First-principles data

Pt₃Au (Pm3̄m) was studied in DFT (LDA), where its DOS within ~0.2 eV of E_F equals 1.017 states/eV per atom.
Within DFT-PBE, CoNiO₂ (P2/m) (-3% biaxial strain in the (010) plane, other dimensions held) (remark: doubtful: the run may have ended in a false, metastable or unconverged electronic or spin state) is found to have a DOS within ~0.4 eV of E_F of 0.836 states/eV per atom and a strain-induced change in total energy of 25.54 meV per atom.
ScGa₃Al₄N₈ (Cm) was studied in MACE-MPA-0 (machine-learned potential), where its V/N equals 11.5 A^3/atom.
A sheet of ZrSSe (+1.6% biaxial strain in its plane) was studied in DFT-PBEsol, where its average electron effective mass equals 0.45 m_0.
MgFeO₃ (R3̄) (+1.5% biaxial strain in the (0001) plane) was studied in DFT-PBE, where its perpendicular strain ε_⊥ along the (0001) normal equals -1.168 %.
Within DFT-PBE, EuGe2-type CaSi2 (P-3m1) is found to have a length of lattice vector a of 3.893 Å, a length of lattice vector c of 4.937 Å, a volumetric mass density of 2.467 g/cm³ and an average nearest-neighbour interatomic distance of 2.614 Å. In the lab, CaSi2 (P-3m1) shows a = 3.85, c = 5.2 Å (diffraction). In the lab, CaSi2 (R-3m) shows a density of 2.5 g/cm³ (298 K).
B-Nb₂O₅ (C2/c) (-0.8% uniaxial strain along [010]) was studied in DFT-PBE, where its average electron effective mass equals 1.17 m_0. Measurements on unstrained Nb2O5 (phase not stated) find an electron mass of 3 m_e (density-of-states).
Within DFT-r2SCAN, CaVAsO₆ (Cm) (remark: doubtful) is found to have an average electron effective mass of 4.61 m_0.
Within DFT-PBEsol, a 2D sheet of TaNbS₂Se₂ (+1% uniaxial strain along a shortest lattice vector) is found to have a work function Φ of 5.02 eV.
Within DFT-PBEsol, ZrTiO4 (P21/m) (at 6 GPa) is found to have a V/N of 10.4 A^3/atom.
Within DFT (LDA), Cs2AgSbBr6 double perovskite (Fm-3m) (-1% biaxial strain in the (001) plane) is found to have a strain-induced change in total energy of 1.544 meV per atom and a mean in-plane stress (negative in compression) of -0.793 GPa.
BaFeO₃ (Pm3̄m) (spins alternating (110) planes) was studied in DFT-PBEsol, where its magnetic moment equals 0.00 μB per atom. Experimentally, BaFeO3 (cubic perovskite, Pm-3m) has a saturation moment per atom of 0.7 μB (powder, in a saturating field, magnetisation).